DFT results

With r2SCAN + Landauer transport, we obtain for the asymmetrical 55° grain boundary ($\bar{1}$1 7 4 1)/($\bar{3}$ 4 $\bar{1}$ $\bar{6}$) of hcp Ru (remark: this method missed its lab check) a resistance–area product (RA) of 0.834 fΩ m², a mean electron reflectance with the ($\bar{1}$1 7 4 1) grain as the incident side of 53.5 %, a mean electron reflectance with the ($\bar{3}$ 4 $\bar{1}$ $\bar{6}$) grain as the incident side of 60.6 % and an area-normalised Landauer conductance, G/A of 0.6838 ×10¹⁵ S/m².
With r2SCAN+rVV10 on rescaled r2SCAN geometries, we obtain for a neutral single vacancy (V$_{Cu}$) in cubic Cu (copper) (Fm$\bar{3}$m) (remark: not checked against measurements) an energy of formation of 1.26 eV. Measurements on Cu (Fm-3m) find a vacancy formation energy of 1.26 eV (by positron annihilation).
Calculations on gaseous SnH(OMe)3⁻ (doublet, anion of: hydridotrimethoxotin) with ωB97X-D3(BJ) yield a zero-point energy correction of 3.504 eV.
With DD-PBE0 on HSE06 geometries, we obtain for copper in an interstitial position (Cu$_{i}$) in alpha-alumina (charge 0, spin 1/2, about C1 symmetry, nucleus: O with 4 Al at 1.80 to 2.21 Å and 1 Cu at 2.22 Å, 2.21 Å from the atom with the most spin) (remark: this charge is never the stable one) an isotropic part of the ¹⁷O hyperfine tensor of -181 MHz, an electron–nuclear dipolar coupling constant T for ¹⁷O (A∥ = A$_{iso}$ + 2T) of -15.8 MHz, an eQV_zz/h at the ¹⁷O nucleus of 2.38 MHz and a spin density integrated over the atom's Voronoi cell of 0.109 electrons.